1. Sb2Te2SeS (space group P-1): PET-OMAD-S+D3(BJ) (machine-learned potential) V/N 25.9 Å3/atom
2. Ga$_{3}$AlP$_{3}$Sb (space group R3m): r2SCAN V/N 22.4 Å3/atom
3. Hg$_{3}$ZnSTe$_{3}$ (space group R3m): r2SCAN V/N 31.1 Å3/atom
4. CsLiAuBi (space group Ama2): LDA V/N 33.2 Å3/atom
5. cubic perovskite YAlO$_{3}$: LDA V/N 9.6 Å3/atom; vs experimental value: YAlO3 (P63/mmc): volume = 12.34 Å³/atom (diffraction)
6. MAX-phase V$_{2}$CGe, at 9 gigapascals: PBEsol V/N 11.1 Å3/atom
7. PdAuSn (space group F$\bar{4}$3m): GAM V/N 23.1 Å3/atom
8. TiZrSSe3 (space group P3m1): LDA V/N 21.3 Å3/atom